Simulation summary

Compound & Space group & System & Theory & Remark & Result & observed \\
\hline
K4ZnP2 & C2221 & +1.5% biaxial strain in the (001) plane & DFT (LDA) & doubtful & directionally averaged hole effective mass (harmonic mean) 1.305 m_e & - \\
aluminum tantalum niobium oxide (Al₂TaNbO₈) & Immm & - & DFT (PBE) & - & directionally averaged hole effective mass (harmonic mean) 1.703 m_e & - \\
I-AuBr & I4₁/amd & +3% biaxial strain in the (001) plane, other dimensions held & PBE+D3(BJ) & - & directionally averaged hole effective mass (harmonic mean) 0.524 m_e; ΔE vs. the undeformed cell 4.352 meV atom⁻¹; ⟨σ_∥⟩ (tension positive) 0.824 GPa & - \\
h-O₃W & P6/mmm & at 1.5 GPa & DFT (r2SCAN) & - & directionally averaged hole effective mass (harmonic mean) 1.860 m_e & - \\
potassium indium sulfide (KInS₂) & R3̄m & +1.5% biaxial strain in the (0001) plane & DFT (PBE) & - & directionally averaged hole effective mass (harmonic mean) 0.732 m_e & - \\
HgPNI2 & Amm2 & at 1 GPa & DFT (LDA) & doubtful & directionally averaged hole effective mass (harmonic mean) 0.905 m_e & - \\
calcium tin oxide (CaSnO₂) & P4mm & - & SCAN & - & directionally averaged hole effective mass (harmonic mean) 1.086 m_e & - \\
BaHfO₆SrZr & R3̄m & -2% uniaxial strain along [1-100] & DFT (PBEsol) & - & directionally averaged hole effective mass (harmonic mean) 1.181 m_e; ΔE vs. the undeformed cell 4.436 meV atom⁻¹; longitudinal stress in uniaxial tension (+) or compression (−) -4.949 GPa & - \\
CN₈Si₅ & I4̄ & -1% uniaxial strain along [001] & DFT (PBEsol) & doubtful & directionally averaged hole effective mass (harmonic mean) 1.429 m_e & - \\
cesium lead tin iodide (Cs₂PbSnI₆) & Pmc2₁ & +0.75% biaxial strain in the (001) plane & DFT (LDA) & doubtful: the k-points may have missed a band edge, or a crossing of bands & directionally averaged hole effective mass (harmonic mean) 0.771 m_e & - \\
Ba2ZrPbO6 & Fm-3m & - & LAK & doubtful & directionally averaged hole effective mass (harmonic mean) 1.329 m_e & - \\
HfZrTi2O8 & Pm & +3% shear strain between [100] and [010] & DFT (PBE) & doubtful & directionally averaged hole effective mass (harmonic mean) 5.804 m_e & - \\
Ca₂GeN₄Ti & I4̄ & -3% biaxial strain in the (001) plane & DFT (PBE) & doubtful & directionally averaged hole effective mass (harmonic mean) 2.027 m_e & - \\
O₈Si₃Sn & Pmm2 & -1% uniaxial strain along [001] & DFT (PBE) & - & directionally averaged hole effective mass (harmonic mean) 1.464 m_e; ΔE vs. the undeformed cell 1.386 meV atom⁻¹; longitudinal stress in uniaxial tension (+) or compression (−) -4.859 GPa & - \\
indium scandium nitride (InScN₂) & P3m1 & -1% uniaxial strain along [1-100] & DFT (PBEsol) & doubtful & directionally averaged hole effective mass (harmonic mean) 0.536 m_e & - \\
Ge₄PbSe₃Te₂ & R3m & -1.2% biaxial strain in the (0001) plane & DFT (r2SCAN) & - & directionally averaged hole effective mass (harmonic mean) 0.269 m_e; ΔE vs. the undeformed cell 2.048 meV atom⁻¹; ⟨σ_∥⟩ (tension positive) -1.000 GPa & - \\
scandium titanium oxide (Sc₂Ti₂O₇) & C2/m & +1.5% biaxial strain in the (010) plane & DFT (PBE) & doubtful & directionally averaged hole effective mass (harmonic mean) 1.562 m_e & - \\
3R-S₂W & R3m & -3.6% biaxial strain in the (0001) plane, other dimensions held & PBE+D3(BJ) & - & directionally averaged hole effective mass (harmonic mean) 0.754 m_e; ΔE vs. the undeformed cell 47.73 meV atom⁻¹; ⟨σ_∥⟩ (tension positive) -13.03 GPa & S2W (single layer, P63/mmc): hole mass = 0.4 m_e (monolayer, film, 110 K, ARPES) \\
lanthanum copper zirconium oxide (LaCuZr₂O₆) & P4/mmm & - & DFT (PBEsol) & - & directionally averaged hole effective mass (harmonic mean) 3.028 m_e & - \\
nickel tin niobium oxide (NiSnNb₂O₈) & C2/m & -0.5% biaxial strain in the (001) plane & PBE+U & - & directionally averaged hole effective mass (harmonic mean) 1.458 m_e; largest single-site spin moment (m_max) 1.744 Bohr magnetons & - \\
C₆Si₅Ti & P3m1 & - & DFT (PBEsol) & - & directionally averaged hole effective mass (harmonic mean) 0.794 m_e & - \\
scandium gallium aluminum nitride (Sc₂GaAl₂N₅) & R3̄m & - & DFT (PBEsol) & - & directionally averaged hole effective mass (harmonic mean) 0.575 m_e; G_VRH 161.5 GPa; E_Hill 392.9 GPa; C11 470.4 GPa; C12 127.2 GPa & - \\
SrO2 & I4/mmm & - & DFT (LDA) & - & directionally averaged hole effective mass (harmonic mean) 2.301 m_e & - \\
Hg₆Pb₂SSeTe₆ & R3m & - & DFT (PBEsol) & doubtful: the gap is so narrow that the bands may be inverted & directionally averaged hole effective mass (harmonic mean) 0.568 m_e & - \\